Calculations on Mn₅Co₄B₂ (I4₁/amd) with r²SCAN yield a strain at the best simple match to GaAs(001) that keeps its symmetry of 2.2 %.
Calculations on a film of tetragonal SnO(001) on t-ZrO₂(100) with r²SCAN+rVV10 with HSE06 band edges yield a valence offset (film less substrate) of 2.73 eV and a conduction offset (film less substrate) of -2.72 eV.
Calculations on the orthorhombic MgGeN₂(100)/orthorhombic ScAlN₂(010) [wurtzite (10-10)] interface with r²SCAN+rVV10 yield a work of separation of 3.82 J/m², a shortest distance across of 1.94 Å and an interface dipole of 1.92 eV.
With r²SCAN+rVV10 with HSE06 band edges, we obtain for the cubic ZrB₁₂(100)/orthorhombic MgSiN₂(010) contact, coincidence cell 2 (remark: this method failed a lab check: a barrier's change between two metals on one substrate) an electron barrier of 2.49 eV and a hole barrier of 3.10 eV.
Calculations on the tetragonal CuAlSe₂(110)/SiC(110) [F4̄3m] interface with r²SCAN+rVV10 yield a work of separation of 1.55 J/m², a shortest distance across of 1.93 Å and an interface dipole of -0.402 eV.
Calculations on the rhombohedral NiS(112̄0)/cubic Li₂Te(110) contact, coincidence cell 2 with r²SCAN+rVV10 with HSE06 band edges (remark: this method failed a lab check: a barrier's change between two metals on one substrate) yield an electron barrier of 1.90 eV and a hole barrier of 1.02 eV.
With r²SCAN+rVV10, we obtain for P42/mnm MgF2(100) on R-3 ZnSnF6(11-20) a work of separation of 1.26 J/m², a shortest distance across of 1.92 Å and an interface dipole of 0.00961 eV.
With r²SCAN, we obtain for Hf₆CoGe₂ (P6̄2m) (partner: sapphire(0001)) a work of adhesion to sapphire(0001) by r2SCAN of 1.91 J/m² and a wetting ratio with sapphire(0001) by r2SCAN of 0.49.
With r²SCAN+rVV10, we obtain for the scheelite-type CaWO₄(112)/hexagonal In₂Se₃(101̄0) interface a work of separation of 0.531 J/m², a shortest distance across of 2.16 Å and an interface dipole of -0.302 eV.
With r²SCAN, we obtain for FeB-type YPt (Pnma) an energy of formation of -1.35 eV per atom. In experiments on it, the formation enthalpy is -208 kJ/mol, or -1.078 eV/atom (powder, direct synthesis calorimetry at 1473 K).
With r²SCAN+rVV10 with HSE06 band edges, we obtain for a film of cubic AlP(110) on trigonal Mg₃Sb₂(0001) a valence offset (film less substrate) of -1.20 eV and a conduction offset (film less substrate) of 0.549 eV.
With r²SCAN+rVV10 with HSE06 band edges, we obtain for a film of tetragonal Ba₂PbO₄(001) on tetragonal Ba₂SnO₄(001) a valence offset (film less substrate) of 0.248 eV and a conduction offset (film less substrate) of -1.76 eV.